{"compound": "Ta2Ru3", "space_group": "I4/mmm", "method": "r²SCAN-L", "density of states within about 0.2 eV of the Fermi energy [states/eV per atom]": 0.689}
{"compound": "LaYV2O8", "space_group": "I-4m2", "method": "DFT-PBEsol", "calculated smallest valence-to-conduction band gap at the same k-point [eV]": 2.990}
{"compound": "MgYGaSn", "space_group": "Pmmm", "method": "MACE-MPA-0 (machine-learned potential)", "bulk modulus B [GPa]": 57}
{"compound": "HfTa5N6", "space_group": "P-6m2", "method": "r²SCAN+SOC", "ΔE_f [eV per atom]": -1.3}
{"compound": "IrNiCuAl", "space_group": "F-43m", "method": "DFT-PBEsol", "density of states within about 0.2 eV of the Fermi energy [states/eV per atom]": 0.473, "avg. Fermi velocity v_F [10⁵ m/s]": 4.300, "modulus of rigidity (Hill average) [GPa]": 67.98, "VRH-averaged elastic modulus E [GPa]": 184.7, "elastic stiffness coefficient c11 [GPa]": 251.0, "elastic stiffness coefficient c12 [GPa]": 200.8}
{"compound": "Ca2Zn3CdGa2Al2", "space_group": "C2", "method": "PET-OMat-S (machine-learned potential)", "ΔE_f [eV per atom]": -0.3}
{"compound": "FeCoTe2", "space_group": "P-3m1", "method": "DFT-PBEsol", "average volume per atom [Å^3/atom]": 17}
{"compound": "Mg2PbSiSb4", "space_group": "I-4", "method": "PET-OMat-S (machine-learned potential)", "ΔE_f [eV per atom]": 0.0}
{"compound": "GaAl2NP2", "space_group": "P3m1", "system": "under biaxial strain of -0.5% in the (0001) plane", "method": "DFT-PBEsol", "E_strain [meV/atom]": 0.584, "average in-plane stress (tensile positive) [GPa]": -1.052}
{"compound": "GaAl3PAs3", "space_group": "Amm2", "system": "under biaxial strain of -3% in the (001) plane", "method": "DFT-PBEsol", "calculated energy band gap [eV]": 1.0}
{"compound": "SrPb5Se6", "space_group": "C2/m", "method": "DFT-HSE06", "density [g cm⁻³]": 7.444, "mean distance to the closest neighbouring atom [Å]": 3.092, "lattice parameter a [Å]": 7.584, "unit-cell parameter b [Å]": 13.14, "c lattice constant [Å]": 7.586, "β (conventional cell) [degrees]": 109.5}
{"compound": "Sn3PbF4Br4", "space_group": "Cm", "method": "rVV10", "average distance from Sn to its 3 nearest neighbors [Å]": 2.345, "average distance from Pb to its 3 nearest neighbors [Å]": 2.506}
{"compound": "LiAlO2", "space_group": "I-42d", "method": "DFT-r2SCAN", "static relative permittivity": 6}
{"compound": "H4SnNBr3", "space_group": "R3", "method": "DFT-r2SCAN", "remark": "without LO-TO splitting", "ω_max(Γ) [cm^-1]": 3416}
{"compound": "Zn2HfO4", "space_group": "Pbam", "method": "DSH", "calculated energy band gap [eV]": 5.5}
{"compound": "beta-TeO3", "system": "under biaxial strain of -2% in the (0001) plane", "method": "TM", "calculated energy band gap [eV]": 1.6, "measured": "unstrained TeO3 (R-3c): band gap = 3.1 eV (reanalysis of a published diffuse reflectance spectrum)"}
{"compound": "MgGe2I6", "space_group": "C2/m", "method": "r²SCAN+rVV10", "lattice parameter a [Å]": 18.40, "unit-cell parameter b [Å]": 4.198, "c lattice constant [Å]": 8.466, "density [g cm⁻³]": 4.865, "mean distance to the closest neighbouring atom [Å]": 2.958, "β (conventional cell) [degrees]": 103.6}
{"compound": "BaFeSeO6", "space_group": "P312", "system": "on the lattice of BaFeTeO6", "method": "DFT-r2SCAN", "remark": "doubtful: the run may have ended in a false, metastable or unconverged electronic or spin state", "lowest zone-center optical phonon frequency (negative if imaginary) [cm^-1]": -1371}
{"compound": "RhNiZn2", "space_group": "P4/mmm", "method": "DFT-PBEsol", "average volume per atom [Å^3/atom]": 12}
{"compound": "Sc3ZnN", "space_group": "P6_3/m", "method": "DFT-HSE06", "remark": "doubtful: it includes the strain energy of another functional's geometry", "ΔE_f [eV per atom]": -1.0}
{"compound": "Sn3AsO4F3", "space_group": "R3", "method": "DFT-r2SCAN", "lowest zone-center optical phonon frequency (negative if imaginary) [cm^-1]": 58.27, "mean electronic dielectric constant ε_∞": 3.467, "n_∞ (orientational average)": 1.862, "birefringence (n_e − n_o)": 0.027}
{"compound": "Ag2HgSe4", "space_group": "I4_1/a", "method": "HSE12", "average volume per atom [Å^3/atom]": 25}
{"compound": "Sn4TeSeS6", "space_group": "R3m", "method": "r²SCAN+SOC", "average volume per atom [Å^3/atom]": 25}
{"compound": "YNbO4", "space_group": "C2/m", "method": "DFT-PBEsol", "lowest zone-center optical phonon frequency (negative if imaginary) [cm^-1]": -29.48, "mean electronic dielectric constant ε_∞": 4.314, "n_∞ (orientational average)": 2.077}
{"compound": "tolovkite (IrSbS)", "method": "LAK", "average volume per atom [Å^3/atom]": 20, "measured": "IrSbS (Pca21): volume = 18.23 Å³/atom (diffraction)"}
{"compound": "FrCs4HBr4", "space_group": "I4/m", "system": "uniaxial [100] strain of +3%", "method": "DD-r²SCANH+SOC", "calculated energy band gap [eV]": 5.5}
{"compound": "SrPbTi2O6", "space_group": "Pmm2", "system": "in the unit cell of CaPbTi2O6", "method": "DFT-HSE06", "calculated smallest valence-to-conduction band gap at the same k-point [eV]": 4.288}
{"compound": "Cd4HgS3Te2", "space_group": "R3m", "method": "DFT-r2SCAN", "remark": "without LO-TO splitting", "ω_max(Γ) [cm^-1]": 284}
{"compound": "CuSnBi", "space_group": "F-43m", "method": "RPA@r²SCAN", "remark": "doubtful: it includes the strain energy of another functional's geometry", "ΔE_f [eV per atom]": 0.1}
{"compound": "SrMgAg5", "space_group": "I-4m2", "method": "DFT-r2SCAN", "ρ(300 K) [μΩ cm]": 10}
{"compound": "ZrNi2Si2", "space_group": "I4/mmm", "system": "uniaxial [001] strain of -0.75%", "method": "MS1", "average volume per atom [Å^3/atom]": 13, "measured": "unstrained ZrNi2Si2 (I4/mmm): volume = 13.61 Å³/atom (diffraction)"}
{"compound": "Pb3Ge2Sn", "space_group": "Imm2", "method": "r²SCAN+SOC", "density of states within about 0.2 eV of the Fermi energy [states/eV per atom]": 0.186}